Calculated properties

Q: What does HSE06 hybrid DFT give for ScSbSe (P4/nmm) (+1.5% uniaxial strain along [001]) (remark: without LO-TO splitting)?
A: The ω_max(Γ) is 251 cm-1.

Task: estimate the DFT (PBEsol) result for rhombohedral Ti₂SnN (R3̄m, No. 166) (on the lattice of Ti2GeN) (remark: without LO-TO splitting).
Answer: ω_max(Γ) 677 cm-1

Task: estimate the DFT (PBEsol) result for trigonal Ca₃Cd₂Cu₂As₄ (P3̄m1, No. 164) (remark: without LO-TO splitting).
Answer: ω_max(Γ) 238 cm-1

Q: What does DFT (PBEsol) give for monoclinic KTl₂InBr₄ (P2/m, No. 10) (-1.6% biaxial strain in the (100) plane) (remark: without LO-TO splitting)?
A: The ω_max(Γ) is 122 cm-1.

Task: estimate the GFN1-xTB (tight binding) result for rhombohedral ordered Ge₀.₈Sn₀.₂ (R3m, No. 160) (remark: without LO-TO splitting).
Answer: ω_max(Γ) 248 cm-1

Task: estimate the PET-OMat-S (machine-learned potential) result for tetragonal Y₃ScAu₄ (P4/mmm, No. 123) (remark: without LO-TO splitting).
Answer: ω_max(Γ) 190 cm-1

Task: estimate the r2SCAN meta-GGA result for tetragonal Mo₂Ag₂Cu (I4mm, No. 107) (+0.8% uniaxial strain along [001]) (remark: without LO-TO splitting).
Answer: ω_max(Γ) 219 cm-1

Task: estimate the DFT (PBEsol) result for orthorhombic TaW₂MoN₄ (Amm2, No. 38) (remark: without LO-TO splitting).
Answer: ω_max(Γ) 622 cm-1

Q: What does PET-OMAD-S (machine-learned potential) give for La4Ga2Si3Ge3 (C2) (remark: without LO-TO splitting)?
A: The ω_max(Γ) is 414 cm-1.

Task: estimate the r2SCAN meta-GGA result for trigonal CGe₂Si₅ (P3m1, No. 156) (+2.25% shear strain between [11-20] and [1-100]) (remark: without LO-TO splitting).
Answer: ω_max(Γ) 636 cm-1

Q: What does HISS give for B3 zinc oxide (remark: without LO-TO splitting)?
A: The ω_max(Γ) is 404 cm-1.
Experiment gives ZnO (P63mc) a highest zone-centre phonon of 551.7 cm⁻¹ (single crystal, 10 K, inelastic neutron scattering).

Task: estimate the HSE06 hybrid DFT result for rhombohedral YNiMnZn (R3m, No. 160) (remark: without LO-TO splitting).
Answer: ω_max(Γ) 227 cm-1

Q: What does HSE06+D3 give for rhombohedral Ga₂PbBr₆ (R3, No. 146) (-3% biaxial strain in the (0001) plane) (remark: without LO-TO splitting)?
A: The ω_max(Γ) is 313 cm-1.

Task: estimate the DFT (PBEsol) result for Cd2Sn2As2BiSb (C2) (+2.4% uniaxial strain along [100]) (remark: without LO-TO splitting).
Answer: ω_max(Γ) 198 cm-1

Q: What does BEEF-vdW give for W2N (P63/mmc) (remark: without LO-TO splitting)?
A: The ω_max(Γ) is 548 cm-1.

Task: estimate the SOGGA result for trigonal InGa₄AlSb₆ (P3m1, No. 156) (-3% uniaxial strain along [11-20]) (remark: without LO-TO splitting).
Answer: ω_max(Γ) 326 cm-1

Q: What does DFT (PBEsol) give for Pb4Se3S (Cm) (on the lattice of Sn4Se3S) (remark: without LO-TO splitting)?
A: The ω_max(Γ) is 270 cm-1.

Task: estimate the r2SCAN meta-GGA result for Ag2PbO2 (C2/c) (remark: without LO-TO splitting).
Answer: ω_max(Γ) 482 cm-1

Task: estimate the DFT (PBEsol) result for TaW3 (Immm) (remark: without LO-TO splitting).
Answer: ω_max(Γ) 217 cm-1

Task: estimate the MACE-MPA-0 (machine-learned potential) result for BaSr2Al3Sn3H3 (R3) (remark: without LO-TO splitting).
Answer: ω_max(Γ) 1266 cm-1

Task: estimate the CHGNet 0.3.0 (machine-learned potential) result for La4AlGa3 (Cm) (remark: doubtful: it relaxed to a cell whose proportions differ from the given one's by over 8%; without LO-TO splitting).
Answer: ω_max(Γ) 177 cm-1

Task: estimate the DFT (PBEsol) result for hexagonal Ca₄N₂ClI (P6̄m2, No. 187) (-3% uniaxial strain along [11-20]) (remark: without LO-TO splitting).
Answer: ω_max(Γ) 500 cm-1

Q: What does r2SCAN meta-GGA give for tetragonal GaMoO₄F (P4/nmm, No. 129) (remark: without LO-TO splitting)?
A: The ω_max(Γ) is 999 cm-1.

Task: estimate the PET-OMat-S (machine-learned potential) result for triclinic Ba₂Te₂SeS (P1, No. 1) (+2.4% biaxial strain in the (001) plane, other dimensions held) (remark: without LO-TO splitting).
Answer: ω_max(Γ) 300 cm-1

Task: estimate the DFT (PBEsol) result for SnO2 (C2/m) (remark: without LO-TO splitting).
Answer: ω_max(Γ) 724 cm-1
Measurements on SnO2 (rutile (cassiterite), P42/mnm) find a highest zone-centre phonon of 773 cm⁻¹ (Raman).

Q: What does MACE-MPA-0 (machine-learned potential) give for Ir2InPb (P4/mmm) (remark: without LO-TO splitting)?
A: The ω_max(Γ) is 160 cm-1.

Q: What does PET-MAD-S 1.6+D3(BJ) (machine-learned potential) give for cubic ordered RbCl₀.₂₅Br₀.₇₅ (Pm3̄m, No. 221) (+2.4% uniaxial strain along [110]) (remark: without LO-TO splitting)?
A: The ω_max(Γ) is 107 cm-1.

Q: What does HSE06 hybrid DFT give for cubic antiperovskite Ni₃InC (remark: without LO-TO splitting)?
A: The ω_max(Γ) is 524 cm-1.

Q: What does rVV10 give for trigonal Ti₄NbS₅Se₅ (P3m1, No. 156) (remark: without LO-TO splitting)?
A: The ω_max(Γ) is 356 cm-1.

Q: What does PET-MAD-S 1.6+D3(BJ) (machine-learned potential) give for monoclinic Ca₃MgPBiI₂ (Pm, No. 6) (remark: without LO-TO splitting)?
A: The ω_max(Γ) is 298 cm-1.

Task: estimate the r2SCAN meta-GGA result for orthorhombic K₄IBrCl₂F₄ (Amm2, No. 38) (remark: without LO-TO splitting).
Answer: ω_max(Γ) 359 cm-1

Q: What does DFT (PBEsol) give for trigonal TaNbV₂C₂ (P3m1, No. 156) (remark: without LO-TO splitting)?
A: The ω_max(Γ) is 667 cm-1.